DFT results

rhombohedral WMo₆ [R3̄m], (011̄8) surface plane
functional: r2SCAN+D4
work function: 3.85 eV

cubic CuBe₂ [Fd3̄m], (211) surface plane
functional: r2SCAN
work function: 4.82 eV

FeSi2 [P4/mmm], (100) surface
functional: r2SCAN
work function: 4.46 eV
experiment: FeSi2 (Cmce): work function = 4.7 eV (film, ultraviolet photoelectron spectroscopy)

tetragonal Ti₅C₄O [I4/m], (310) surface plane
functional: r2SCAN
work function: 3.61 eV

orthorhombic Pt₂HgSb [Pbcm], (010) surface plane
functional: r2SCAN
work function: 4.60 eV

trigonal K₂F [P3̄m1], (011̄2) surface plane
functional: r2SCAN
work function: 2.13 eV

monoclinic Ta₆O [C2/c], (101̄) surface plane
functional: r2SCAN
work function: 3.60 eV

hexagonal Ni₆Si₂B [P6̄2m], (202̄1) surface plane, spin-unpolarized
functional: PBEsol
work function: 4.99 eV